DFT results

We ran DFT-r2SCAN on orthorhombic Na2FeO4 (Cmcm) (-0.8% (001) biaxial strain) and found that its total magnetic moment per atom is 0.29 μB/atom.

When tetragonal Li2NbSe2 (P-4m2) (+2.4% equibiaxial strain in (001), other strain components zero) is calculated with DFT (LDA), the density of electronic states g(E) within roughly 0.2 eV on either side of the Fermi level is 0.792 states/eV per atom.

When tetragonal CaV4O9 (P4/n) is calculated with PBE+U, the formation enthalpy is -2.64 eV atom⁻¹.

We ran DFT-PBE on HfZrGe2O8 (I-4) (+3% biaxial strain in the (100) plane) and found that its calculated energy gap is 3.59 eV.

In the lab, Ti5Sn3 (P63/mcm) shows a volume of 19.13 Å³/atom (diffraction). We ran PW91 on hexagonal Ti5Sn3 (P6_3/mcm) and found that its V/N is 19.4 A^3/atom.

When MnFeCoNi (fcc, Fm-3m) is measured, the saturation moment per atom is 0.19 μB (as-cast, not at 0 K). We ran DFT-PBEsol on MnFeCoNi (P4mm) and found that its total magnetic moment per atom is 0.89 μB/atom.

We ran SevenNet-0 (machine-learned potential) on rhombohedral YbPbS2 (R-3m) and found that its V/N is 25.2 A^3/atom.

When orthorhombic NbMo (Cmmm) ([010]–[001] shear strain: +5.4%) is calculated with MACE-MPA-0 (machine-learned potential), the strain energy is 20.34 meV atom⁻¹ and the shear stress is 7.021 GPa.

When hexagonal NbSnS4 (P-6m2) is calculated with DFT (LDA), the density of electronic states g(E) within roughly 0.2 eV on either side of the Fermi level is 0.644 states/eV per atom.

Experimentally, GaP (P63mc) has a band gap of 2.19 eV (nanostructure, film, 10 K, photoluminescence excitation). When wurtzite GaP (+1.2% strain applied along the [11-20] axis) is calculated with PBE0@PBE, the calculated energy gap is 2.56 eV.

We ran PET-OMAD-S (machine-learned potential) on orthorhombic CuAlAsBr (I2_12_12_1) (+1.6% (001) biaxial strain) and found that its strain energy is 2.237 meV atom⁻¹ and its average in-plane normal stress (+ tensile, − compressive) is 0.985 GPa.

We ran DFT-PBEsol on monoclinic VPtTe4 (P2/m) (under 6 GPa) and found that its V/N is 22.8 A^3/atom.